Calculated properties

tetragonal GeMgS4Zn in I-4 was studied in DFT-PBEsol, where its computed Eg^dir equals 2.325 eV.
CaAl2Si2-type BaCd2As2 in P-3m1 (at 0.5 GPa) was studied in DFT-HSE06, where its computed Eg^dir equals 0.983 eV. Measurements on BaCd2As2 (CaAl2Si2-type trigonal, P-3m1) at ambient pressure find a band gap of 0.4 eV (ceramic, four-probe electrical resistivity versus temperature).
Within DFT-PBEsol, cubic AlNbO4 (aluminum niobium oxide) in F-43m is found to have a computed Eg^dir of 5.237 eV.
Within evGW@r²SCAN, orthorhombic GePtS2Se2 in Imm2 (lattice parameters set to SnPtS2Se2 values) is found to have a computed Eg^dir of 1.258 eV.
monoclinic Ga3P3S3Tl2 in Pm was studied in DFT-HSE06, where its computed Eg^dir equals 1.503 eV.
monoclinic MgMoO4 (magnesium molybdenum oxide) in P2_1/c was studied in DFT-HSE06, where its computed Eg^dir equals 6.120 eV. When MgMoO4 (C2/m) is measured, the band gap is 4.97 eV (single crystal, optical absorption edge).
Within GW (G0W0@HSE06), monoclinic AlGa2P2Sb in Cm is found to have a computed Eg^dir of 1.740 eV.
monoclinic Cu2S2SiTe2Zn in C2 (biaxial ε∥ = -1.5%, (001) plane) was studied in DD-r²SCANH, where its computed Eg^dir equals 1.831 eV.